MoNi3Cu4O8 (R-3m) | r²SCAN | bulk modulus K: 144 GPa
MgB2N2 (R-3m) | r²SCAN+rVV10 | heat of formation: -0.75 eV/atom
HgAl2SiAs4 (Pmn21) | HSE | heat of formation: -0.33 eV/atom
α-MgH2 (P4_2/mnm), carriers: electrons | PBEsol, with the gap widened to HSE06's | electronic dielectric constant with a scissor shift to the HSE06 band gap: 3.7 | static permittivity ε_s (HSE06-corrected band gap): 10.2
GaYbC3 (P6/mmm) | r²SCAN | heat of formation: -0.31 eV/atom
Rb2Na2Sn2Sb2BrCl (R3m), (11-20) surface | r²SCAN | IP: 3.73 eV
Sc3SiN (Pm-3m) | r²SCAN | E_p,mid/E_p,max of the three principal plasma energies: 1 | planar-surface α_s: 52 % | luminous transmittance in daylight (10 nm film): 50 % | −Re(ε)/Im(ε) at a wavelength of 633 nm: 0.22 | optical reflectivity at a wavelength of 633 nm: 44 % | difference in %R between polarizations (λ = 633 nm): 0 points
PtSe (P4_2/mmc) | r²SCAN | bulk modulus K: 118 GPa
TaZnBa2O6 (Fm-3m) | r²SCAN+rVV10 | average volume per atom: 13.4 Å³ per atom
half-Heusler IrMnSb (211) surface | r²SCAN | surface formation energy: 1.41 J/m2
MnTe2 (P-3m1) | r²SCAN | average volume per atom: 27.3 Å³ per atom [experiment: MnTe2 (Pa-3): volume = 27.89 Å³/atom (diffraction)]
Al2CuSi2As5 (432) surface (P1) | r²SCAN | surface formation energy: 0.83 J/m2